Calculated properties

1. TmV2Sn2 [Pbcm]: PBE lattice parameter along the a axis 9.147 angstrom, cell length b 7.726 angstrom, c-axis length 5.894 angstrom
2. NbMoO5 [Amm2], under biaxial strain of -2.4% in the (001) plane: PBEsol lattice parameter along the a axis 3.704 angstrom, cell length b 3.739 angstrom, c-axis length 13.18 angstrom, ρ 4.891 g/cm³, average nearest-neighbour interatomic distance 1.865 angstrom, distance from niobium to the closest atom in its first coordination shell 1.797 angstrom
3. PbSi3C2Ge2 [P3m1]: r2SCAN+rVV10 lattice parameter along the a axis 3.179 angstrom, c-axis length 15.02 angstrom, ρ 5.823 g/cm³, average nearest-neighbour interatomic distance 2.146 angstrom
4. VPt2Se4Te2 [C2/m], -1.6% axial strain in the [010] direction: PBE+D3(BJ) lattice parameter along the a axis 6.680 angstrom, cell length b 11.01 angstrom, c-axis length 5.273 angstrom, ρ 8.674 g/cm³, average nearest-neighbour interatomic distance 2.552 angstrom, distance from selenium to the closest atom in its first coordination shell 2.511 angstrom
5. Be [P6_3/mmc], under biaxial strain of +0.8% in the (0001) plane: PBEsol lattice parameter along the a axis 2.275 angstrom, c-axis length 3.561 angstrom, ρ 1.875 g/cm³, average nearest-neighbour interatomic distance 2.213 angstrom, distance from beryllium to the closest atom in its first coordination shell 2.213 angstrom, maximum distance from Be to its first-shell neighbors 2.275 angstrom; vs measured: unstrained Be (P63/mmc): density 1850 kg/m³, or 1.85 g/cm³ (at STP); unstrained Be (hcp, P63/mmc): a = 2.286, c = 3.583 Å (291 K)
6. CoNi3Si8 [Cmmm], +4.5% axial strain in the [010] direction: PBEsol lattice parameter along the a axis 7.468 angstrom, cell length b 11.15 angstrom, c-axis length 3.728 angstrom, ρ 4.918 g/cm³, average nearest-neighbour interatomic distance 2.310 angstrom, distance from cobalt to the closest atom in its first coordination shell 2.298 angstrom
7. ordered Sc0.8In0.2N [C2/m], +2% axial strain in the [100] direction: PBEsol lattice parameter along the a axis 10.74 angstrom, cell length b 3.184 angstrom, c-axis length 7.805 angstrom, ρ 5.240 g/cm³, average nearest-neighbour interatomic distance 2.213 angstrom, distance from scandium to the closest atom in its first coordination shell 2.192 angstrom
8. Ag2VSiO5 [P4/nmm]: PBE+U lattice parameter along the a axis 6.523 angstrom, c-axis length 5.520 angstrom
9. Mg2Cd4ZnSe7 [R3m], +2% axial strain in the [0001] direction: PBEsol lattice parameter along the a axis 4.203 angstrom, c-axis length 74.06 angstrom, ρ 4.909 g/cm³, average nearest-neighbour interatomic distance 2.575 angstrom, distance from zinc to the closest atom in its first coordination shell 2.455 angstrom, maximum distance from Zn to its first-shell neighbors 2.533 angstrom
10. Cu2CoPtAl4 [Cmmm], under biaxial strain of -1% in the (100) plane: PBEsol lattice parameter along the a axis 5.986 angstrom, cell length b 11.66 angstrom, c-axis length 2.935 angstrom, ρ 7.926 g/cm³, average nearest-neighbour interatomic distance 2.514 angstrom, distance from platinum to the closest atom in its first coordination shell 2.608 angstrom
11. ordered In0.25Sc0.75N [Pmm2]: r²SCAN lattice parameter along the a axis 3.727 angstrom, cell length b 4.552 angstrom, c-axis length 6.468 angstrom, ρ 4.626 g/cm³, average nearest-neighbour interatomic distance 2.139 angstrom, distance from scandium to the closest atom in its first coordination shell 2.097 angstrom
12. Nb6As5P [C2], under biaxial strain of +3% in the (001) plane: PBEsol lattice parameter along the a axis 4.986 angstrom, cell length b 11.87 angstrom, c-axis length 7.591 angstrom, ρ 7.534 g/cm³, average nearest-neighbour interatomic distance 2.575 angstrom, distance from arsenic to the closest atom in its first coordination shell 2.579 angstrom
13. Ga6AlP2As5 [Cm]: PBE lattice parameter along the a axis 17.48 angstrom, cell length b 4.019 angstrom, c-axis length 9.827 angstrom, ρ 4.574 g/cm³, average nearest-neighbour interatomic distance 2.436 angstrom, lattice angle β of the conventional cell 111.9 °
14. AgPd2AuSn2 [P3m1]: PBEsol lattice parameter along the a axis 4.594 angstrom, c-axis length 5.771 angstrom, ρ 11.89 g/cm³, average nearest-neighbour interatomic distance 2.783 angstrom
15. BiSbS3 [C2], +3.6% biaxial strain in the (100) plane: PBE lattice parameter along the a axis 10.22 angstrom, cell length b 8.528 angstrom, c-axis length 7.224 angstrom, ρ 4.674 g/cm³, average nearest-neighbour interatomic distance 2.537 angstrom, distance from bismuth to the closest atom in its first coordination shell 2.610 angstrom
16. 24R-SiC [R3m]: PBE lattice parameter along the a axis 3.094 angstrom, c-axis length 60.70 angstrom, ρ 3.175 g/cm³, average nearest-neighbour interatomic distance 1.895 angstrom, minimum pair distance r_min around Si sites 1.894 angstrom; vs measured: a = 3.08, c = 52.89 Å (21R); SiC (6H, 15R and 3C mixture): density 3.22 g/cm³ (ceramic, hot-pressed, mixed polytypes)
17. InAl2N3 [Cmc21]: r²SCAN lattice parameter along the a axis 9.760 angstrom, cell length b 5.611 angstrom, c-axis length 5.199 angstrom, ρ 4.919 g/cm³, average nearest-neighbour interatomic distance 1.934 angstrom, distance from nitrogen to the closest atom in its first coordination shell 1.888 angstrom
18. skutterudite EuOs4Sb12, +2% axial strain in the [111] direction: PBE lattice parameter along the a axis 9.457 angstrom, ρ 9.326 g/cm³, average nearest-neighbour interatomic distance 2.707 angstrom, distance from antimony to the closest atom in its first coordination shell 2.655 angstrom, maximum distance from Sb to its first-shell neighbors 3.031 angstrom, avg. transverse strain εT -0.627 %; vs measured: unstrained EuOs4Sb12 (Im-3): a = 9.319 Å (X-ray diffraction)
19. NiCuAl2 [P2/m], under biaxial strain of +1% in the (001) plane: PBEsol lattice parameter along the a axis 4.332 angstrom, cell length b 2.737 angstrom, c-axis length 4.671 angstrom, ρ 5.697 g/cm³, average nearest-neighbour interatomic distance 2.520 angstrom, distance from copper to the closest atom in its first coordination shell 2.520 angstrom
20. CuZr [Pm-3m]: PBEsol lattice parameter along the a axis 3.225 angstrom, ρ 7.660 g/cm³, average nearest-neighbour interatomic distance 2.793 angstrom; vs measured: a = 3.256 Å (reference value quoted for comparison with XRD); CuZr (amorphous): density 7.3 g/cm³ (metallic glass)
21. TaC [P3m1], at 6 GPa: PBEsol lattice parameter along the a axis 3.377 angstrom, c-axis length 27.13 angstrom, ρ 11.96 g/cm³, average nearest-neighbour interatomic distance 2.050 angstrom, distance from carbon to the closest atom in its first coordination shell 2.036 angstrom, maximum distance from C to its first-shell neighbors 2.072 angstrom; vs measured: TaC (NaCl type, Fm-3m) at ambient pressure: density 14.5 g/cm³ (X-ray density)
22. PbHg2ZnTe4 [Pmm2]: PBEsol lattice parameter along the a axis 4.527 angstrom, cell length b 9.724 angstrom, c-axis length 6.381 angstrom, ρ 7.000 g/cm³, average nearest-neighbour interatomic distance 2.756 angstrom, distance from mercury to the closest atom in its first coordination shell 2.806 angstrom
23. TaNb2VO10 [Pm], -1% axial strain in the [010] direction: r²SCAN lattice parameter along the a axis 3.954 angstrom, cell length b 3.733 angstrom, c-axis length 12.74 angstrom, ρ 5.103 g/cm³, average nearest-neighbour interatomic distance 1.820 angstrom, distance from vanadium to the closest atom in its first coordination shell 1.601 angstrom
24. SnPtS4, sheet, +1% uniaxial strain along a shortest lattice vector: r²SCAN lattice parameter along the a axis 3.643 angstrom, cell length b 6.216 angstrom, average nearest-neighbour interatomic distance 2.427 angstrom, geometric thickness (center to center of the outermost atoms) 2.790 angstrom, distance from platinum to the closest atom in its first coordination shell 2.398 angstrom, maximum distance from Pt to its first-shell neighbors 2.408 angstrom